Experimentally, EuO (Fm-3m) has a Debye temperature of 350 K. With RPBE, we obtain for europium(II) oxide (Fm-3m, No. 225) a longitudinal sound velocity of 4.43 km s⁻¹, a shear-wave speed of 2.63 km s⁻¹ and a Debye temperature (ΘD) of 337 K.
Experimentally, Ge (Fd-3m) has a C44 of 67.1 GPa (at room temperature, by ultrasonic waves, on a single crystal). With optB86b-vdW, we obtain for germanium a second-order elastic constant C33 of 108 GPa, a second-order elastic constant C44 of 57.8 GPa and a second-order elastic constant C66 of 57.8 GPa.